{"compound": "Pb2NbO2(SeO3)2Cl", "space_group": "P21", "method": "GGA-PBE", "lattice constant a [Å]": 8.931, "lattice constant b [Å]": 5.497, "lattice constant c [Å]": 10.980, "cell angle β [degrees]": 112.86}
{"compound": "cotunnite-type BaI2", "experiment": "formation enthalpy -602 kJ/mol (298 K)", "method": "rev-vdW-DF2", "energy of formation [eV/atom]": -1.87}
{"compound": "B1 PbTe", "experiment": "shear modulus 21.1 GPa (300 K, from measured sound speeds, ultrasonic pulse-echo), Young's modulus 56 GPa (cubic, polycrystal, 293 K), Poisson's ratio 0.256 (isotropic average of measured elastic constants), C11 107.2 GPa (302 K, ultrasonic pulse-echo), C12 7.64 GPa (altaite, 298 K)", "method": "GGA-PBE", "isotropic shear modulus [GPa]": 24.0, "isotropic Young's modulus [GPa]": 59.7, "isotropic Poisson's ratio": 0.242, "elastic constant C11 [GPa]": 104, "elastic constant C12 [GPa]": 5.6, "elastic constant C13 [GPa]": 5.6}
{"compound": "Nb5Ge3", "space_group": "I4/mcm", "method": "MS2", "volume [Å³/atom]": 16.4}
{"compound": "K2B4O7", "space_group": "P-1", "experiment": "K2B4O7 (phase not stated): formation enthalpy -796.9 kcal/mol (polycrystal, 298 K, solution calorimetry)", "method": "SCAN", "energy of formation [eV/atom]": -2.60}
{"compound": "X2-Y2SiO5", "space_group": "C2/c", "experiment": "formation enthalpy -2868 kJ/mol (high-temperature drop solution calorimetry)", "method": "B3LYP", "energy of formation [eV/atom]": -3.70}
{"compound": "Li2Pt3B", "space_group": "P4332", "experiment": "volume 12.84 Å³/atom (diffraction)", "method": "vdW-DF2", "volume [Å³/atom]": 14.4}
{"compound": "Hg3Se2Br2", "space_group": "C2/m", "system": "on the r2SCAN+rVV10 structure", "experiment": "band gap 2.22 eV (direct)", "method": "r2SCANh", "calculated band gap [eV]": 2.35}
{"compound": "BaTe4O9", "space_group": "C2/c", "experiment": "BaTe4O9 (monoclinic): static permittivity 17.5 (ceramic, microwave frequency)", "method": "r²SCAN", "static permittivity": 18.0}
{"compound": "B1 AgBr", "experiment": "electronic permittivity 4.6 (table mostly at 300 K)", "method": "PBE+D3", "electronic permittivity": 6.15}
{"compound": "BaY2ZnO5", "space_group": "Pnma", "experiment": "static permittivity 15.4 (ceramic, at 10 GHz)", "method": "revPBE", "static permittivity": 25.9}
{"compound": "monoclinic Ga2S3", "space_group": "Cc", "experiment": "formation enthalpy -122.8 kcal/mol (298 K)", "method": "B3LYP", "energy of formation [eV/atom]": -0.80}
{"compound": "CsLaP4O12", "space_group": "P21", "method": "optB86b-vdW", "energy of formation [eV/atom]": -2.56}
{"compound": "post-perovskite CaIrO3", "experiment": "saturation moment per atom 0.008 μB (polycrystal, 5 K, SQUID magnetometry)", "method": "rVV10", "remark": "in its own antiferromagnetic order", "net moment [μB/atom]": 0.00}
{"compound": "O'3-NaNiO2", "experiment": "volume 9.98 Å³/atom (diffraction)", "method": "B3LYP", "volume [Å³/atom]": 10.1}
{"compound": "MgBr2", "space_group": "P-3m1", "experiment": "a = 3.81, c = 6.26 Å (CdI2 type)", "method": "PBE+D3", "lattice constant a [Å]": 3.820, "lattice constant c [Å]": 6.279}